## face-centered cubic cobalt
EAM (force field) results
shear modulus (Hill average): 59.92 GPa
Young's modulus (Hill average): 161.4 GPa
elastic constant C11: 213.5 GPa
elastic constant C12: 157.4 GPa
elastic constant C44: 99.09 GPa
Poisson's ratio (Hill average): 0.347
observed: Young's modulus 199.7 GPa (β (fcc), 298 K), C11 225 GPa (298 K), C12 160 GPa (298 K), C44 92 GPa (298 K), Poisson's ratio 0.337 (β (fcc), 298 K); Co (P63/mmc): shear modulus 75 GPa

## GaVS4 (Cmmm)
PET-MAD-S 1.6 (machine-learned potential) results
volume: 18.9 Å³/atom

## Na2TaNbO6 (R3), +1% biaxial strain in the (0001) plane
SevenNet-l3i5 (machine-learned potential) results
volume: 13.6 Å³/atom

## Nb2Ti2ZrHfN6 (P3m1, trigonal), ε_biax = +1.2% in the (0001) plane
DFT-PBEsol results
density of states within about 0.4 eV of the Fermi level: 0.398 states/eV per atom
mean in-plane stress, positive in tension: 5.293 GPa

## Ti3ZrO8 (P1, triclinic), ε_biax = +1% in the (001) plane
SevenNet-l3i5 (machine-learned potential) results
volume: 12.7 Å³/atom

## AuSbBiBr (P3m1, trigonal), under 2 GPa
RPBE results
density of states within about 0.4 eV of the Fermi level: 0.491 states/eV per atom

## HfPt2SSe5, sheet, +1% uniaxial strain along a shortest lattice vector
HSE06@PBE results
computed band gap: 1.40 eV

## WMo (Cmme), +2% biaxial strain in the (100) plane
DFT (r2SCAN) results
density of states within about 0.2 eV of the Fermi level: 0.487 states/eV per atom
mean Fermi velocity: 7.462 10⁵ m/s
mean in-plane stress, positive in tension: 10.55 GPa

## Ti2Gd6B5 (R-3m, rhombohedral)
PBE+U results
lattice constant a: 7.328 Å
lattice constant c: 18.40 Å

## NaCl-type tin monotelluride
SevenNet-l3i5 (machine-learned potential) results
remark: doubtful: it includes the strain energy of another functional's geometry
energy relative to the Cmcm structure: -38.47 meV/atom

## CoCdLiF6 (P-31c, trigonal), non-spin-polarized
rSCAN results
remark: doubtful: it includes the strain energy of another functional's geometry
energy relative to the ferromagnetic start: -305.1 meV per Co atom

## GeSi3C3Sn (P3m1)
WC results
density of states within about 0.2 eV of the Fermi level: 0.164 states/eV per atom

## FeNi (P-6m2, hexagonal)
r²SCAN+rVV10 results
net magnetic moment: 1.69 μB/atom
observed: Fe0.5Ni0.5 (alloy, Fm-3m): saturation moment per atom 1.65 μB (magnetisation)

## Tl2Ga2SbBi3 (Pm, monoclinic), ε_biax = -2.4% in the (001) plane
DFT-PBEsol results
computed band gap: 0.00 eV

## Ge3SiO8 (C2), +1% uniaxial strain along [100]
GLLB-SC results
computed band gap: 6.56 eV

## TaTi (P-6m2, hexagonal)
DFT (r2SCAN) results
density of states within about 0.2 eV of the Fermi level: 1.397 states/eV per atom
mean Fermi velocity: 3.298 10⁵ m/s

## Nb2CaSrO6 (P4/mmm, tetragonal)
DFT (r2SCAN) results
density of states at the Fermi level: 0.256 states/eV per atom

## PbGaCo4Mn2 (R-3m, rhombohedral)
MACE-MPA-0 (machine-learned potential) results
remark: without LO-TO splitting
highest zone-center phonon frequency: 241 cm-1

## TiPbO2S (P4mm, tetragonal)
DFT-PBEsol results
volume: 16.4 Å³/atom

## FeMnTe2 (P-3m1, trigonal), ε_biax = -1% in the (0001) plane
DFT-PBEsol results
volume: 18.5 Å³/atom

## NbTi3ZrN5 (I4mm, tetragonal), ε_biax = +2.4% in the (001) plane
DFT-PBEsol results
density of states within about 0.2 eV of the Fermi level: 0.428 states/eV per atom
energy relative to the unstrained cell: 23.22 meV/atom
mean in-plane stress, positive in tension: 14.55 GPa

## Ni4CaO8 (R-3m, rhombohedral)
DFT (LDA) results
largest spin moment on one atom: 1.297 μB

## BiSbTe3, nanosheet
DFT-PBEsol results
remark: without LO-TO splitting
highest zone-center phonon frequency: 170 cm-1

## beta-silicon nitride (P6_3/m, hexagonal), (0001)-plane biaxial strain: +1.5%, cell clamped out of plane
DFT-PBE results
energy relative to the unstrained cell: 8.484 meV/atom
mean in-plane stress, positive in tension: 8.260 GPa

## wurtzite GaN (P63mc), +1% biaxial strain in the (0001) plane
DFT (LDA) results
mean electron effective mass: 0.17 m_e
observed: unstrained GaN (wurtzite, P63mc): electron mass 0.2 m_e (300 K)

## CsCl-type RuTi, [110] axis strained uniaxially by -2.4%
DFT (r2SCAN) results
remark: without LO-TO splitting
highest zone-center phonon frequency: 245 cm-1

## Cu3Au-type InNi3
MACE-MPA-0 (machine-learned potential) results
remark: without LO-TO splitting
highest zone-center phonon frequency: 231 cm-1

## ZrLaKO4 (P4/nmm, tetragonal)
MACE-MPA-0 (machine-learned potential) results
bulk modulus: 88 GPa

## Cd4HgTe5 (R3m), +1.6% biaxial strain in the (0001) plane
DFT-PBE results
computed smallest direct gap: 0.194 eV
observed: unstrained Cd4HgTe5 (alloy, F-43m): band gap 1.05 eV (300 K, optical transmission)

## cobalt aluminide (Pm-3m, cubic), lattice parameters set to RuAl values
LAK results
remark: doubtful
spin polarisation near the Fermi level: -36.87 %

## CsCl-type CoTi
r²SCAN+rVV10 results
net magnetic moment: 0.45 μB/atom

## AlScN2 (P3m1, trigonal)
DFT (r2SCAN) results
static dielectric constant: 10.9